crystal  symmetry  system  theory  remark  result  lab value
Zr₃HfPb₄S₁₂  Pm  -  PET-OMAD-S+D3(BJ) (machine-learned potential)  -  shear modulus (VRH average) 28.56 GPa; Young's modulus (Voigt–Reuss–Hill average) 69.42 GPa; frequency of the highest optical mode at Γ in the computed cell 342.8 cm-1; E_mix (ref. PbZrS₃ and PbHfS₃, both Pnma) 0.035 meV/atom; ν_VRH 0.215; speed of sound (longitudinal, polycrystalline) 3.489 km/s  -
spinel ZnCr2S4  Fd-3m  -  PET-OMat-S (machine-learned potential)  -  ΔH_f -0.78 eV per atom  -
Zr3SeS5  -  sheet  PET-OMAD-S (machine-learned potential)  doubtful: the cell and its end members may not have kept one structure  enthalpy of mixing from the two-dimensional end members ZrSe₂ and ZrS₂ of the same structure type -0.750 meV/atom  -
HfZrN2  P-6m2  neutral N vacancy, 36-atom cell  GGA-PBE  -  mean outward relaxation of the nearest neighbours around the defect 0.034 Å; maximum change in position of a host atom 0.090 Å  -
rock-salt NaCl  Fm-3m  (001) surface, 14.0 Å film  r²SCAN  -  valence band maximum below the vacuum level 7.05 eV  NaCl (Fm-3m): ionisation energy = 8.54 eV (photoelectric threshold)
ReMoSe₄  Cm  ultrathin sheet, 2 layers  PBE+D3(BJ)  -  mean NN distance 2.512 Å; vertical height h between the lowest and highest atoms 9.981 Å; mean interlayer spacing ⟨d⟩ 6.407 Å  -
GaInNAs  P3m1  -  PBE+D3  -  N(E) within ~0.2 eV of E_F 0.293 states/eV per atom  -
SnNiAg₂  P4/nmm  -  SevenNet-0 (machine-learned potential)  doubtful: it relaxed to a cell whose proportions differ from the given one's by over 8%  wavenumber of the lowest-lying optical phonon at the Brillouin zone centre (negative if imaginary) 32.72 cm-1  -
MoB  I4₁/amd  -  LDA  -  ΔH_f -0.57 eV per atom  formation enthalpy = -103.9 kJ/mol (powder, 298 K)
GaB₃Sb₃P  R3m  -  MACE-MPA-0 (machine-learned potential)  -  ΔH_f 0.22 eV per atom  -
TaHfTe₄  P2/m  iodine incorporated on the tellurium sublattice (I_{Te}) (next to 1 Hf and 2 Ta), 6.25% I  rev-vdW-DF2  -  a 6.594 Å; lattice constant b 3.808 Å; unit cell dimension c 6.814 Å; average nearest-neighbor distance at the 3-coordinate dopant site 2.978 Å; relative change in volume per atom 1.616 %  -
hexagonal GaP  -  -  GGA-PBE  -  a 3.880 Å; unit cell dimension c 6.394 Å; density 4.012 g/cm^3; mean NN distance 2.380 Å; shortest nearest-neighbor distance 2.380 Å  GaP (F-43m): density = 4.1297 g/cm³ (single crystal, 300 K); GaP (P63mc): a = 3.839, c = 6.34 Å (nanostructure, powder X-ray diffraction)
ordered Cd₀.₂Hg₀.₈S  I4̄m2  neutral native mercury interstitial (Hgᵢ), 30-atom cell, from the pure elements  r²SCAN  doubtful: it includes the strain energy of another functional's geometry  energy of formation 2.47 eV  -
NbSSe  P3̄m1  tungsten incorporated on the niobium sublattice (W_{Nb}), 1 in 8  r²SCAN  doubtful  N(E) within ~0.4 eV of E_F 0.589 states/eV per atom  -
In4AlSb2As3  C2  -  GGA-PBE  -  average nearest-neighbor distance around Sb (CN = 4) 2.809 Å; average nearest-neighbor distance around As (CN = 4) 2.661 Å  -
FeLiAs  P4/nmm  -  GGA-PBE  -  a 3.780 Å; unit cell dimension c 6.121 Å; density 5.228 g/cm^3; mean NN distance 2.460 Å; shortest nearest-neighbor distance 2.340 Å  a = 3.791, c = 6.364 Å (tetragonal, 215 K)